{"compound": "Ag5Ti2F13", "space_group": "C2/m", "system": "+1% biaxial strain in the (001) plane", "method": "PET-MAD-S 1.6 (machine-learned potential)", "volume [Å³/atom]": 13.6}
{"compound": "rock-salt LaSb", "space_group": "Fm-3m", "method": "revPBE+D3(BJ)-ATM", "volume [Å³/atom]": 33.5, "observed": "volume 34.35 Å³/atom (diffraction)"}
{"compound": "tetragonal O4 Si1 Sn1", "space_group": "P-42_1m, #113", "system": "-0.75% biaxial strain in the (001) plane", "method": "MACE-MPA-0 (machine-learned potential)", "volume [Å³/atom]": 10.1}
{"compound": "orthorhombic Hf3 O8 Zr1", "space_group": "Pmmm, #47", "method": "PET-OMAD-S (machine-learned potential)", "volume [Å³/atom]": 10.6}
{"compound": "orthorhombic N2 V1 W1", "space_group": "Imm2, #44", "system": "+1.6% uniaxial strain along [001]", "method": "MACE-MPA-0 (machine-learned potential)", "volume [Å³/atom]": 9.5}
{"compound": "rock-salt TiN", "space_group": "Fm-3m", "method": "PBE", "volume [Å³/atom]": 9.6, "observed": "volume 9.51 Å³/atom (diffraction)"}
{"compound": "tetragonal Bi2 Ge1 S2 Te2", "space_group": "I-4m2, #119", "method": "PBEsol", "volume [Å³/atom]": 27.2}
{"compound": "rhombohedral Cl1 N1 Pb2", "space_group": "R-3m, #166", "method": "LDA", "volume [Å³/atom]": 21.5}